Computed values

CuZn(OH)3Cl [P21/m] by r2SCAN+U+rVV10 => density 3.66 g/cm3, energy relative to competing phases 1 meV per atom
Ba4CoRe2O12 [R-3m] by r²SCAN (remark: the magnetic order is undecided) => largest local moment 2.63 μ_B, magnetic polarization J 0.13 T, min(E_non-FM) − E_FM 0.0 meV per magnetic atom [experimental value: saturation moment per atom = 0.08421 μB (powder, 1.8 K, SQUID saturation magnetization)]
Rb2SiAs2 [Ibam] by r²SCAN => E_form of the lowest-energy stoichiometric antisite pair 2.50 eV
alpha-strontium metasilicate by derived from the study of a defect (r2SCAN, against HSE06's band edges), and from the study of self-trapping (r2SCAN, with the carrier's self-interaction removed) => energy cost of replacing a hole with a proton -1.19 eV
Tl6SnBr8 [R-3] by r2SCAN+rVV10 => volume 34.8 Å3/atom
Ti2F [R-3m] by r²SCAN => formation energy -1.28 eV atom⁻¹
K6Si2O7 [P21/c], (110) surface by r²SCAN => surface energy 0.55 J/m^2
Ta4FeGe [P4/mcc] by r²SCAN => volume 16.3 Å3/atom
ordered Mg0.8Cd0.2Se [P3m1] by r2SCAN+rVV10 => density 3.78 g/cm3, energy relative to competing phases 17 meV per atom, cohesive energy E_c 3.52 eV atom⁻¹
ordered Mg0.875Cd0.125Zn2As2 [C2/m] by B3LYP => theoretical energy gap 0.68 eV
ordered Ba0.875Sr0.125W2O9Te [Cm] by r²SCAN => net magnetization 0.00 μB per atom
Sr3Co2O6 [C2/c] by r2SCAN+U => formation energy -2.29 eV atom⁻¹